- Sr6Al4As5P3 in P1: PBEsol volume 25.5 Å³ per atom
- monoclinic SiGe3O8 in P2: PBEsol volume 8.8 Å³ per atom
- rhombohedral lead hafnium oxide in R3m, at 5 GPa: HSE06 volume 13.8 Å³ per atom; vs observed: PbHfO3 (Pbam) at ambient pressure: volume 14.10 Å³/atom (100 K, diffraction)
- trigonal La3SeS2 in P-3m1: PET-OMAD-S (machine-learned potential) volume 25.5 Å³ per atom